Crystal  Space group  System  experiment  Theory  Remark  Average volume per atom [Å3/atom]
InS  #58  -1.5% biaxial strain in the (010) plane  unstrained InS (Pnnm): volume = 23.29 Å³/atom (diffraction)  DFT-PBEsol  doubtful: it relaxed to a cell whose proportions differ from the given one's by over 8%  22.6